crystal  space group  case  functional  remark  result  expt.
SbNiO2F2  C2/c  -  PBE+U  -  E$_f$ -1.93 eV atom⁻¹  -
orthorhombic MgGeN$_2$  Pna2$_1$  -  PW91  -  computed minimum direct band gap 2.879 eV  MgGeN2 (Pna21): band gap = 4.28 eV (film, optical transmittance)
AuInSe$_2$  -  sheet  PET-OMAD-S (machine-learned potential)  without LO-TO splitting  top zone-centre optical mode 208 cm-1  -
Fe$_9$CoPtPd  Pm  -  DFT (LDA)  doubtful: it includes the strain energy of another functional's geometry  E$_f$ 0.07 eV atom⁻¹  -
Y3CdAlS7  P63  +1.5% biaxial strain in the (0001) plane  DFT-PBEsol  -  computed minimum direct band gap 2.224 eV  -
ScN  Fm$\bar{3}$m  -  DFT (LDA)  -  mean atomic volume 10.8 Å3/atom  volume = 10.94 Å³/atom (diffraction)
InGa3Te4  P3m1  -  rVV10  -  computed band gap 0.00 eV  -
In$_3$Ga$_2$BN$_6$  P3m1  under an applied pressure of 5 GPa  PET-OMAD-S (machine-learned potential)  -  mean atomic volume 12.2 Å3/atom  -